DFT results

BeZnTe₂ [No. 31] (under uniaxial strain of +2.4% in the [001] direction, other dimensions fixed) was studied in r2SCAN, where its energy relative to the unstrained cell equals 3.802 meV/atom and its uniaxial stress, positive in tension equals 1.968 GPa.
Ga₂SnTe [No. 122] was studied in r2SCAN+SOC, where its formation energy equals -0.2 eV per atom.
Within PBEsol, Ga3NAs2 [P3m1] (at 6 GPa) is found to have a density of states within about 0.2 eV of the Fermi level of 0.090 states/eV per atom, a Drude plasma energy (mean over directions) of 1.740 eV, a Drude plasma energy (in the basal plane) of 1.930 eV, a Drude plasma energy (along c) of 1.278 eV, a resistivity times mean free path, ρλ (mean over directions) of 80.30 10⁻¹⁶ Ω m² and a resistivity times mean free path, ρλ (in the basal plane) of 66.70 10⁻¹⁶ Ω m².
Sc₂RuNi [No. 123] was studied in AM05, where its density of states within about 0.2 eV of the Fermi level equals 0.416 states/eV per atom.
ScZrN [P-6m2] was studied in HSE06, where its density of states within about 0.2 eV of the Fermi level equals 0.219 states/eV per atom.
TaTi₃Ge₂ [No. 107] was studied in HSE06, where its calculated band gap equals 0.0 eV.
Within r2SCAN, In4P3Sb [Amm2] (+1.5% biaxial strain in the (100) plane, other dimensions held) is found to have a mean distance to the nearest neighbour of 2.619 Å, a shortest distance from In to its first shell of neighbours of 2.574 Å and a longest distance from In to its first shell of neighbours of 2.791 Å.
K2NiF4-type Ca₂SiO₄ [No. 139] (+1.6% [110] uniaxial strain) was studied in PBEsol, where its lowest optical phonon at the zone centre (negative if imaginary) equals 179.8 cm⁻¹, its mean electronic relative permittivity equals 3.798 and its long-wavelength refractive index (mean over directions) equals 1.949. When unstrained Ca2SiO4 (β (larnite), P21/c) is measured, the refractive index is 1.715 (at 589 nm).
wurtzite BP [No. 186] (under uniaxial strain of +1.6% in the [112̄0] direction, other dimensions fixed) was studied in r2SCAN, where its lowest optical phonon at the zone centre (negative if imaginary) equals 223.3 cm⁻¹.
Within r2SCAN, TaNbCo₆Al₄ [No. 139] is found to have a volume of 12 Å³ per atom.
Within RPA@r2SCAN, YNiC₂ [No. 38] is found to have a formation energy of -0.4 eV per atom.
TaNb₂Au₃ [No. 123] was studied in PBEsol, where its volume equals 17 Å³ per atom.
Within SevenNet-0 (machine-learned potential), InB₄N₅ [No. 44] is found to have a shear modulus (Hill average) of 148.3 GPa, a Young's modulus (Hill average) of 383.3 GPa, a Poisson's ratio (Hill average) of 0.292, a longitudinal speed of sound in a polycrystal of 9.937 km/s, a transverse speed of sound in a polycrystal of 5.386 km/s and an elastic Debye temperature of 917.9 K.
Si4Ge3C [P-43m] was studied in PET-OMat-S (machine-learned potential), where its energy of mixing from SiC and SiGe in the F-43m structure equals 252.5 meV/atom.
Within PBEsol, CdZn₄S₅ [No. 160] is found to have an elastic constant C13 of 46.69 GPa, an elastic constant C33 of 137.3 GPa, an elastic constant C44 of 25.12 GPa, a Poisson's ratio (Hill average) of 0.324, a longitudinal speed of sound in a polycrystal of 5.084 km/s and a transverse speed of sound in a polycrystal of 2.597 km/s.
Within PBEsol, Mg₂Er [No. 141] is found to have a density of states within about 0.4 eV of the Fermi level of 2.307 states/eV per atom, a spin polarisation near the Fermi level of -66.55 % and a largest spin moment on one atom of 2.413 μB. In the lab, Mg2Er (P63/mmc) shows an ordered moment of 7.6 μB (for Er, 3.7 K, neutron powder diffraction).